Simulation summary

Calculations on Ba₃Se₂S in #164 (at a temperature of 600 K) with r²SCAN+rVV10 yield a cubic forces at classical thermal displacements percent of harmonic of 28, a four phonon percent of heat carrying phonons scattering of 17 and a tunnelling percent of conductivity of 6.
Calculations on BaSiO₃ in #15 with HSE06 hybrid DFT yield an electronic permittivity of 2.62, a refractive index of 1.62, a birefringence of 0.033, a reflectance below the gap of 0.056 and an electronic polarisability of 7.16 Å³ per formula unit. Measurements on BaSiO3 (P212121) find a refractive index of 1.67.
With r²SCAN + SOC, we obtain for FeAs4 in C2/m (remark: The undoped crystal's own electrons and holes change the coefficient by 10 μV/K or more up to 10¹⁸ per cm³ at 300 K, up to 10¹⁹ at 600 K and up to 10²⁰ at 900 K, and the second set's often at heavier doping and lower temperature too. Those values hang on the gap, and on giving electrons and holes the same relaxation time. r2SCAN usually makes a gap too narrow. HSE06 gives these bands a gap of 0.66 eV) a undoped carriers of each sign (300 K) of 1.6e+17 per cm³, a undoped carriers of each sign (600 K) of 4.4e+18 per cm³ and a undoped carriers of each sign (900 K) of 2.4e+19 per cm³.
Calculations on MgCrV₃S₈ in #160 with r2SCAN meta-GGA (remark: has imaginary modes; without LO-TO splitting) yield a highest zone-center phonon frequency of 423 cm-1.
Calculations on n-type carriers in Ag₂AsPSe₄ in #1 with r²SCAN + SOC yield a Seebeck coefficient at 900 K (doping 1e+18 per cm³) of -720 μV/K, a Seebeck coefficient at 900 K (doping 1e+19 per cm³) of -522 μV/K, a Seebeck coefficient at 900 K (doping 1e+20 per cm³) of -328 μV/K and a Seebeck coefficient at 900 K (doping 1e+21 per cm³) of -147 μV/K.
Calculations on Ag₂CuTaTe₄ in #111 with HSE06 + SOC yield a undoped Seebeck coefficient (900 K) of 421 μV/K.
With r2SCAN meta-GGA, we obtain for tetragonal Tm₂Ge₂O₇ a mean phonon frequency (Tm) of 141 cm-1, a mean phonon frequency (Ge) of 305 cm-1 and a mean phonon frequency (O) of 465 cm-1.
With r2SCAN meta-GGA, we obtain for SrMn₂S₄ in #43 (at a temperature of 600 K) a cubic forces at classical thermal displacements percent of harmonic of 29, a four phonon percent of heat carrying phonons scattering of 15 and a tunnelling percent of conductivity of 21.
Calculations on Al(OH)₃ in #19 with r2SCAN meta-GGA yield an elastic constant (C44) of 80.0 GPa, an elastic constant (C55) of 83.6 GPa and an elastic constant (C66) of 110 GPa.
With r2SCAN meta-GGA, we obtain for Ba₂Cu₃VS₆ in #15 (remark: without LO-TO splitting) a highest zone-center phonon frequency of 489 cm-1.
With r²SCAN + SOC, we obtain for n-type carriers in Ag₂SnSe₂S in #36 (remark: The undoped crystal's own electrons and holes change the coefficient by 10 μV/K or more up to 10¹⁸ per cm³ at 600 K and up to 10¹⁹ at 900 K, and the second set's often at heavier doping and lower temperature too. Those values hang on the gap, and on giving electrons and holes the same relaxation time. r2SCAN usually makes a gap too narrow. HSE06 gives these bands a gap of 0.80 eV) a highest power factor over relaxation time (300 K) of 1.0 ×10¹⁰ W/(m K² s), a highest power factor over relaxation time (600 K) of 2.8 ×10¹⁰ W/(m K² s) and a highest power factor over relaxation time (900 K) of 5.0 ×10¹⁰ W/(m K² s).
With r2SCAN meta-GGA, we obtain for Ba₃ZnB₅O₁₀(PO₄) in #31 a largest longitudinal e of 0.30 C/m², a largest longitudinal d of 5.2 pC/N, a largest shear d of 10.1 pC/N, a size of hydrostatic d of 0.2 pC/N, a largest longitudinal g of 63.7 mV m/N and a largest thickness coupling k2 of 1.0 %.
Calculations on C49-TiSi₂ with r2SCAN meta-GGA yield a highest phonon frequency of 474 cm-1, a mean phonon frequency of 295 cm-1, a Debye temperature of the mean phonon frequency of 565 K, a widest phonon gap of 0 cm-1, a zero point energy of 54.8 meV/atom and an isochoric specific heat at 298 K of 0.604 J/(g K). In the lab, TiSi2 (Fddd) shows a Debye temperature of 727 K (single crystal, from elastic constants, Hill average of Nakamura's measured single-crystal elastic constants).
With r2SCAN meta-GGA, we obtain for NdAl₃(BO₃)₄ in #155 (remark: signs depend on the cell's orientation) an electrons' part of the Pockels coefficient (r11) of 0.78 pm/V and an electrons' part of the Pockels coefficient (r41) of 0.00 pm/V.
Calculations on n-type carriers in Sr₂Sn₃O₈ in #12 with HSE06 + SOC yield a Seebeck coefficient at 300 K (doping 1e+18 per cm³) of -365 μV/K, a Seebeck coefficient at 300 K (doping 1e+19 per cm³) of -178 μV/K and a Seebeck coefficient at 300 K (doping 1e+20 per cm³) of -52 μV/K.
Calculations on n-type carriers in YAgSe₂ in #113 with r²SCAN + SOC yield a Seebeck coefficient at 600 K (doping 1e+18 per cm³) of -482 μV/K, a Seebeck coefficient at 600 K (doping 1e+19 per cm³) of -289 μV/K, a Seebeck coefficient at 600 K (doping 1e+20 per cm³) of -137 μV/K and a Seebeck coefficient at 600 K (doping 1e+21 per cm³) of -96 μV/K.